DFT results

Compound	Space group	System	Theory	Remark	Result	expt.
AgSnSb	F-43m	+1.5% uniaxial strain along [001]	DFT-PBEsol	-	mean atomic volume 26 Å³/atom	-
AgAlS2	#156	under biaxial strain of -1% in the (10-10) plane	hybrid DFT (HSE06)	-	theoretical minimum direct band gap 3.042 eV; strain energy Es 1.963 meV atom⁻¹; avg. in-plane stress (+ = tension) -1.719 GPa	unstrained AgAlS2 (I-42d): band gap = 3.13 eV (single crystal, room-temperature gap)
Cu2O6SnTi	#25	-	rSCAN	not the ground state	total magnetic moment per atom 0.2 Bohr magnetons per atom	-
La2LiNbO6	#146	-	MACE-MPA-0 (machine-learned potential)	-	incompressibility 58 GPa	-
Ag2Bi2Na3Rb	#6	-	DFT (r2SCAN)	doubtful	hole effective mass mh* harmonically averaged over directions 0.526 m_0	-
YNi4Ga	Cmmm	-	MS1	-	E_form -0.5 eV/atom	-
Cs3LaSc2S6	Cm	-	WC	-	mean atomic volume 27 Å³/atom	-
F6NiPd	#148	-	DFT (r2SCAN)	without LO-TO splitting	highest Γ-point phonon frequency 569 cm-1	-
Fe3Co4Ge	P4/mmm	at 8 GPa	hybrid DFT (HSE06)	without LO-TO splitting	highest Γ-point phonon frequency 320 cm-1	-
Se8Sn3V	#10	-	r2SCAN+D3(BJ)	-	lowest ω_opt(Γ) (< 0 if imaginary) -65.05 cm-1	-
IK2NaO	#123	-	TASK	doubtful	hole effective mass mh* harmonically averaged over directions 2.056 m_0	-
Sb4SnY3	#221	-	DFT (r2SCAN)	-	E_form -1.0 eV/atom	-